Measurements on BaS (NaCl structure, Fm-3m) at ambient pressure find a smallest direct gap of 3.94 eV (2 K, at X). Within PBEsol0, NaCl-type barium sulfide (pressure: 1 GPa) is found to have a computed E_g^dir of 4.023 eV.
Experiment gives unstrained ZrTiO4 (alloy, Pbcn) a band gap of 3.65 eV (diffuse reflectance at room temperature). zirconium titanate (I-4m2) (biaxial ε_∥ = +2%, (001) plane) was studied in GW (G0W0@PBE), where its computed E_g^dir equals 3.897 eV.
Al₇InN₈ (Cm) (in the unit cell of GaAl₇N₈) was studied in DFT-LDA, where its computed E_g^dir equals 3.557 eV.
TiSnPb₂O₆ (P4/mmm) was studied in HSE06 hybrid DFT, where its computed E_g^dir equals 3.483 eV.
Ge₅SiN₈ (F-43m) was studied in PBE0@PBE, where its computed E_g^dir equals 3.888 eV.
In experiments on Mg0.25Zn0.75O (alloy, wurtzite, P63mc), the band gap is 3.8 eV (film, 300 K, optical absorption). Within GW (G0W0@PBEsol), Zn₃MgO₄ (Amm2) (-3% [010] uniaxial strain, lateral dimensions fixed) is found to have a computed E_g^dir of 2.570 eV.
Within HSE06 hybrid DFT, PZT 50/50 (P4mm) (pressure: 2.5 GPa) is found to have a computed E_g^dir of 3.333 eV.
Within HSE06@PBE, PbSrNF (R3m) is found to have a computed E_g^dir of 2.375 eV.
Within GGA-PBE, PbZrSr₂O₆ (P4mm) is found to have a computed E_g^dir of 1.091 eV.
InGaPAs (P-4m2) was studied in LAK, where its computed E_g^dir equals 1.021 eV.
Within HSE03, MgZnHf2O6 (R3) is found to have a computed E_g^dir of 5.854 eV.
2H-copper indium oxide (P6₃/mmc) (uniaxially strained by +3% along [0001]) was studied in HSE06 hybrid DFT, where its computed E_g^dir equals 2.469 eV.
titanium orthosilicate (F-43m) (in the unit cell of ZrSiO₄) was studied in HSE06 hybrid DFT, where its computed E_g^dir equals 5.227 eV.
When unstrained In6Se7 (P21/m) is measured, the smallest direct gap is 0.77 eV (300 K, microthermoreflectance). Within HSE06 hybrid DFT, In₆Se₇ (P2₁/m) (uniaxially strained by +1.6% along [010]) is found to have a computed E_g^dir of 0.504 eV.
When unstrained AgSbO3 (Fd-3m) is measured, the band gap is 2.3 eV (powder, spectroscopic ellipsometry). Within B3LYP, silver antimonate (R-3) (in the unit cell of NaSbO₃) is found to have a computed E_g^dir of 2.008 eV.
AlBiO₃ (R3m) was studied in HSE06 hybrid DFT, where its computed E_g^dir equals 4.013 eV.
Within PBE0, ScYN₂ (P4/mmm) (uniaxially strained by +0.8% along [110]) is found to have a computed E_g^dir of 1.699 eV.
yttrium oxyorthogermanate (C2/c) (biaxial ε_∥ = +1.6%, (001) plane) was studied in HSE06@PBE, where its computed E_g^dir equals 5.644 eV.
In₈Se₇S (Pm) was studied in HSE06@PBE, where its computed E_g^dir equals 1.087 eV.
PtNa₂O₆ (R-3) (pressure: 6 GPa) was studied in GGA-PBE, where its computed E_g^dir equals 1.666 eV.
Within HSE06@PBE, PbSrPt2O6 (P-6m2) (on the lattice of BaSrPt2O6) is found to have a computed E_g^dir of 2.843 eV.
Within r2SCAN+rVV10, Bi₂Sb₂STe₅ (Pm) is found to have a computed E_g^dir of 0.483 eV.
SnZrPb₂O₆ (P4/mmm) was studied in HSE06@PBE, where its computed E_g^dir equals 3.569 eV.
TaLaMg₂O₆ (R-3) (biaxial ε_∥ = -1%, (0001) plane) was studied in HSE06@PBE, where its computed E_g^dir equals 6.383 eV.